First-principles data

crystal  space group  theory  ΔHf [eV atom⁻¹]  experiment
ZrGe2N4  P-3m1  r2SCAN  -0.61  -
Ba3O2Te  I4/mmm  r2SCAN  -2.55  -
Pb2HgHf9  P4/mmm  r2SCAN  -0.06  -
Th4Cr2Co2Si6CSe2  I4/mmm  r2SCAN  -0.86  -
HfZr3Si8  Pmm2  r2SCAN  -0.63  -
Ti3Ta5C4  R3m  r2SCAN  -0.61  -
BN  F-43m  HSE06+D3  -1.38  formation enthalpy -266.9 kJ/mol, or -1.383 eV/atom (powder, 298.15 K, fluorine bomb calorimetry)
Sc2NbWC3H  R3m  r2SCAN  -0.64  -